Simulation summary

Within RPBE on rescaled rev-vdW-DF2 geometries, substitutional Ga at the Al site 2.1 Å below the Al/Co-terminated CoAl(110) surface (remark: the same calculation in rev-vdW-DF2 missed its lab check on pure metals; run without spin, though it may be magnetic) is found to have an E_form(Ga_Al) with respect to GaH₃(g) − 3/2 H₂(g) and solid Al of -0.52 eV and a segregation energy E_seg with respect to the same type of site at a depth of 4.1 Å (negative if this site is favoured) of -0.04 eV.
Within HSE06, ZrO₂ (polar orthorhombic Pca2₁) doped with Sb on 12.5% of the cation sublattice and charge-balanced by vacancies on 3.12% of O sites (zero pressure, one Zr₂₈Sb₄O₆₂ SQS) (remark: not checked against measurements; uncertain, as one strain is very soft) is found to have a bulk modulus K (VRH) of 146 GPa and a GH of 70 GPa.
Y₃Ir (Pnma) (r²SCAN meta-GGA geometry, axes labelled b, a, c from longest to shortest) was studied in r²SCAN, where its a-axis ρ₀λ figure of merit in the constant-mean-free-path approximation equals 34.3 ×10⁻¹⁶ Ω m², its product of bulk resistivity and electron mean free path for current along b, with constant mean free path equals 33.7 ×10⁻¹⁶ Ω m², its c-axis ρ₀λ figure of merit in the constant-mean-free-path approximation equals 29.3 ×10⁻¹⁶ Ω m² and its resistivity-mean free path product ρλ in the constant-λ approximation (from the orientationally averaged conductivity) equals 32.3 ×10⁻¹⁶ Ω m².
a free-standing Hf₀.₅Zr₀.₅O₂ slab (parent phase: antipolar orthorhombic Pbca, orientation: (100), cation layers: 6) (indexed with a = 10.0 Å, b = 5.2 Å, c = 5.1 Å, Hf and Zr on alternating planes, each surface with 2 NH in place of O per 27 Å²) was studied in one-shot HSE06 on r²SCAN+rVV10 orbitals and geometries (remark: not checked against measurements), where its surface formation energy (mean of both faces, relative to the crystal and free NH3 and H2O at 0 K) equals 2.84 J m⁻², its formation energy relative to bulk monoclinic P21/c and gas-phase NH₃ and H₂O at 0 K equals 839.2 meV per cation, its parent-crystal ΔE vs. bulk monoclinic (P21/c) equals 54.8 meV per cation and its surface functionalization energy per O replaced by NH (from the bare film, reactant NH₃, byproduct H₂O, negative if downhill) equals 0.823 eV.
the gas-phase dissociative ionization e⁻ + CoCp(CO)2 → CoCp(CO)⁺ + CO + 2 e⁻ was studied in CCSD(T)//ωB97X-D3(BJ) (remark: not checked against measurements; some of this molecule's thresholds have a large triples correction; a ground state's spin is unsure), where its 0 K thermochemical threshold energy equals 9.34 eV.
An O atom (bonded to 3 In; 3.20 Å from the defect) at interstitial H (charge +1; as a hydroxyl; nearest metals Zn at 2.4 Å, In at 2.5 Å, Ga at 2.5 Å, Ga at 2.5 Å and Zn at 2.6 Å) in amorphous In-Ga-Zn oxide (In:Ga:Zn = 2:1:2) was studied in r²SCAN (remark: such values missed their lab check; a learned potential made the glass), where its NQCC C_Q for ¹⁷O equals -3.93 MHz and its asymmetry ηQ of the quadrupole coupling tensor equals 0.87.
The Hᵢ–V_N pair in GaN (gallium nitride) (charge 0, atom: N with 4 Ga at 1.92 to 1.96 Å, 3.3 Å from the defect) was studied in PBEsol ΔSCF on r²SCAN geometries (remark: such values missed their lab check), where its N 1s core-level shift relative to the perfect crystal equals -0.35 eV.
Measurements on LiCu2Ge (Fm-3m) find a = 5.892 Å (diffraction). Within r²SCAN, LiCu₂Ge (Fm3̄m) is found to have an a-axis lattice constant of 5.8325 Å.
Within one-shot HSE06 on r²SCAN+rVV10 orbitals and geometries, a free-standing (112) film of 8 cation layers cut from tetragonal (P42/nmc) ZrO2 (indexed on a 3.6 × 3.6 × 5.2 Å cell, with 1 H2O taken up on each face per 37 Å² cell) (remark: not checked against measurements; it may have no barrier to the lower form; sensitive to the arrangement of H; only metastable; the k-mesh can miss a band edge) is found to have an electron affinity measured from the bulk EC to the mean of the two surface vacuum levels of 2.59 eV.
interstitial C at the coincidence interface of CoAl(110) with Si-terminated 3C-SiC(111) (one solute atom per 0.90 nm², matched at 8:11 surface cells, rotated by 12.4°, SiC strained by 3.1% and -3.3%) was studied in r²SCAN (remark: not checked against measurements; an idealized interface, with no sites tried inside the SiC; the host has moments that may be an artifact; may not be fully relaxed; the interface was relaxed in a higher electronic state), where its fracture-surface segregation energy of an interstitial solute relative to bulk CoAl, solute on the CoAl side (negative if bound) equals -2.58 eV.
Within PBEsol, TiO₂:Sc (rutile, 2 Sc_Ti + 1 V_O in 8 f.u.) (lowest arrangement found, (110) film clamped to the lattice of IrO2, space group Imm2) (remark: not checked against measurements; for one orientation of the dopants) is found to have an energy cost of straining the stress-free cell of 64.7 meV per formula unit, an average in-plane stress σ_avg (> 0 for tension) of -2.2 GPa, an in-plane strain imposed via the basal lattice parameter (positive = tensile) of -3.75 % and an εin-plane imposed through lattice constant c (tensile strain positive) of 3.66 %.
An O atom (bonded to 1 In and 3 Ga; 2.54 Å from the defect) at an O vacancy holding one H (charge -1; as H on metal; the missing O was bonded to 3 In and 1 Ga; nearest metals Ga at 1.7 Å, In at 1.8 Å, In at 2.5 Å, Ga at 3.6 Å and Ga at 3.7 Å) in amorphous In-Ga oxide (In:Ga = 1:1) was studied in LAK on r²SCAN geometries (remark: such values missed their lab check; a learned potential made the glass; metals trap two of the electrons, and in HSE06 such forms are almost never as stable as charge +1), where its NQCC C_Q for ¹⁷O equals -3.33 MHz.
the reaction Ir(cod)Cp(g) + 35/4 CH3OH(g) → Ir(s) + 35/4 CO(g) + 13 CH4(g) (cod: 1,5-cyclooctadiene) was studied in optB88-vdW//rev-vdW-DF2 (remark: this method missed its lab check, putting depositions too far uphill), where its ΔE_elec of reaction equals -1.36 eV, its ΔG_rxn (200 °C, each gas at 1 bar) equals -10.90 eV, its ΔG_rxn (300 °C, each gas at 1 bar) equals -12.60 eV and its ΔG_rxn (400 °C, each gas at 1 bar) equals -14.29 eV.
the ligand exchange [PtCl₃(OH)(H₂O)₂] + Cl⁻ + H⁺ ⇌ [PtCl₄(H₂O)₂] + H₂O in water was studied in PBE0-D3(BJ)/SMD//B3LYP-D4 with 12 explicit outer waters (remark: not checked against measurements, and ωB97M-V/SMD's mean absolute error on binding constants is 1.8 log units), where its log10 equilibrium constant (25 °C) equals 2.9.
Within ωB97M-V/SMD//B3LYP-D4, the first intermediate in the aqueous cleavage of the Si-O bond of Si(OH)3-OGe(OH)3 (a cluster model of SiGe's oxide) by HF2⁻ (3 further explicit waters, etchant at 1 mol/L, associative path; at this point: adduct) is found to have a Wiberg bond order (WBO) of the silicon–oxygen bond to the leaving group of 0.69, an intrinsic atomic orbital (IAO) charge on the Si center of 1.91 e, a leaving O atom charge (IAO) of -0.99 e and a new-bond Si–F Wiberg index of 0.45.
Within r²SCAN, H segregant at the Ta-terminated Cu(111)/WC-type TaN(0001) coincidence interface (areal solute density 1/0.66 nm⁻², commensurate 4:3 surface cells, θ = 30°, ε(TaN) = -0.6%, -0.6%) (remark: not checked against measurements; an idealized interface, with no sites tried inside the TaN) is found to have an impurity segregation energy at the preferred site with respect to an interstitial position in bulk Cu (negative = exothermic) of -0.62 eV.
Within PBEsol ΔSCF on r²SCAN+rVV10 geometries, a Si atom (in H6NSi3; bonded to 2 H and N, and to Mo of the surface) of reacted trisilylamine (split into H6NSi3 (on Mo and O) and 3 × H (on Mo)) on O(2×1)/Mo(110) with threefold-hollow adsorption at θ_O = 0.5 (coverage 0.89 × 10¹⁴ cm⁻²) (remark: not checked against measurements; other products may be lower) is found to have a Si 2p3/2 binding energy shift relative to Si bonded to 3 H and N in gas-phase SiH₃(NSi₂H₆), with the work function of the adsorbate-free surface added of -1.99 eV.
An N atom (bonded to 2 C and Hf; one of 4 alike) of gaseous tetrakis(diethylamido)hafnium (Hf(NEt2)4) (isolated, in vacuum) was studied in r²SCAN ΔSCF on r²SCAN+rVV10 geometries (remark: its lab check passed, but lacked some of these elements), where its N 1s core-electron binding energy (CEBE) relative to vacuum after calibration to a single measured line equals 402.51 eV, its N 1s binding energy shift relative to N bonded to 3 H in gas-phase NH₃ equals -3.01 eV, its initial-state component of the N 1s binding energy shift with respect to N coordinated by 3 H atoms in gaseous NH₃ equals -0.56 eV and its screening term in ΔEB(N 1s) relative to N bound to 3 H in NH₃(g) equals -2.45 eV.
Within r²SCAN ΔSCF, an O atom (of a hydroxyl; neighbours Zn at 1.96 Å (which has 4 O), In at 2.11 Å (6 O); H at 0.985 Å; 0.98 Å from the defect) at an O vacancy holding two H (charge +2; as one H on metal and a hydroxyl; the missing O was bonded to 2 Ga and 1 Zn; nearest metals Ga at 1.7 Å, Zn at 1.9 Å, Ga at 2.5 Å, Ga at 3.1 Å and In at 3.5 Å) in In-Ga-Zn oxide (amorphous, 1:3:2 metal atomic ratio) (remark: a learned potential made the glass; without the cell's charged background, about 0.2 eV higher per unit of positive charge) is found to have an O 1s BE shift vs. mean O BE of the defect-free film of 1.03 eV.
loss of one F atom from adsorbed CF₂CCHC(CF₂)O to the surface, forming CFCCHC(CF₂)O* and F*, on Al-terminated CuAl₂(001) (θ phase) was studied in harmonic transition-state theory on r²SCAN+rVV10//rev-vdW-DF2 (remark: the same calculation in rev-vdW-DF2 missed its lab check on barriers), where its log10 of the forward rate coefficient in s⁻¹ at 200 °C equals 10.9, its log10 of the forward rate coefficient in s⁻¹ at 300 °C equals 11.1, its log10 of the forward rate coefficient in s⁻¹ at 400 °C equals 11.3 and its log10 of the reverse rate constant in s⁻¹ at 300 °C, per site at unit coverages equals -7.8.
gaseous MoEtCl (name: chloro(ethyl)molybdenum) was studied in PBE0-D3(BJ)//ωB97X-D3(BJ) (remark: not checked against measurements), where its VIE equals 7.86 eV, its IP_ad equals 7.64 eV, its vertical first electron affinity equals 0.47 eV, its adiabatic electron affinity (rearranged anion) equals 1.05 eV and its anion VDE (rearranged anion structure) equals 2.40 eV.
The reaction RuO4 → RuO3* + O* at a full inhibitor layer of 3-hexyne (bound by hexyne → C6H9* + ½ H2; 3.2 per nm²), less one molecule per cell, on bare ruthenium(0001) (1.57 nm² surface unit cell, gas-phase pressure of 10 Pa) was studied in transition-state theory on optB88-vdW//r²SCAN+rVV10 (remark: not checked against measurements; from a constrained structure, not a true saddle; other bonds change too; with estimated vibrations), where its log10 of the reverse rate constant in s⁻¹ at 250 °C equals -2.0.
wurtzite GaN doped with 29.2% Sc on the cation sites (zero pressure, one Ga₃₄Sc₁₄N₄₈ SQS) was studied in HSE06, where its unit-cell parameter a equals 3.288 Å and its c equals 5.204 Å.
Within rev-vdW-DF2 on r²SCAN+rVV10 geometries, the reaction Si-CH3 + HF → Si-F + CH4 of one molecule with one Si-CH3 bond in Si₂₇C₁₈O₄₅H₅₄ supercell representing low-k OSG (SiCOH) with 2 terminal methyls per 3 Si (averaged over 3 representative bonds) (remark: barely checked against measurements; the glass is a bond-switching model; probably about 0.2 eV too low, to judge by coupled cluster on molecules) is found to have an ETS (vs. free gas + empty glass) of 1.43 eV and an E_act with respect to the molecule's most favorable state next to the bond of 1.83 eV.